Computed values

double perovskite TiLa2MgO6, -1.5% equibiaxial strain in (001) by DFT-PBE -> total energy per atom referenced to zero strain 4.981 meV atom⁻¹, average in-plane stress (tensile positive) -4.109 GPa
SnSb7 in R3m, no. 160, -0.5% strain applied along the [11-20] axis by DFT (LDA) -> volume 29.2 Å³/atom
ordered Sn0.5Ge0.25Si0.25O2 in I-4, no. 82 by DFT-PBE (remark: doubtful) -> harmonic mean of the directional hole effective masses 8.079 m_0
Cu2CdO4 in R3m by DFT (LDA) -> density 6.604 g/cm^3, mean nearest-neighbour distance 1.929 angstrom, a 5.881 angstrom, lattice parameter c 15.29 angstrom, minimum distance from Cu to any other atom 1.869 angstrom
W3MoO12 in I4mm, +0.8% uniaxial strain along [001] by DFT-PBEsol -> volume 14.0 Å³/atom
ordered In0.5Al0.5N in P3m1, no. 156, +1.5% strain applied along the [0001] axis by GW (G0W0 from PBE) -> computed band gap Eg 1.62 eV; vs experimental value: In0.5Al0.5N (alloy, wurtzite, P63mc): optical gap = 2.56 eV (film, sputtered on sapphire, degenerate n-type 10^20-10^21 cm-3, Burstein-Moss shifted)
ZrAg2CaTe4 in Cmm2, no. 35 by DFT-PBE -> computed min. direct gap 0.302 eV
silica (SiO2) in C2221, no. 20, +2% strain applied along the [001] axis by DFT-PBEsol -> total energy per atom referenced to zero strain 0.565 meV atom⁻¹, tension-positive uniaxial stress 0.773 GPa
Ge7Sn in P3m1, +3% biaxial strain in the (0001) plane, other dimensions held by DFT-PBE -> mean nearest-neighbour distance 2.549 angstrom, shortest Sn–neighbor distance in the first coordination shell 2.658 angstrom, largest Sn–ligand distance in the first coordination shell 2.724 angstrom
hexagonal tungsten disilicide, +1% equibiaxial strain in (11-20) by DFT-PBEsol -> volume 13.5 Å³/atom; vs experimental value: unstrained WSi2 (I4/mmm): volume = 13.48 Å³/atom (diffraction)
AlZn2Si in Fm-3m, no. 225, pressurized to 12 GPa by DFT (LDA) -> computed band gap Eg 0.00 eV
copper(I) oxide (Cu2O) in Pn-3m, no. 224, +1.5% strain applied along the [001] axis by DFT-PBE -> lowest q = 0 optical phonon frequency ν_opt (minus sign if imaginary) 66.13 1/cm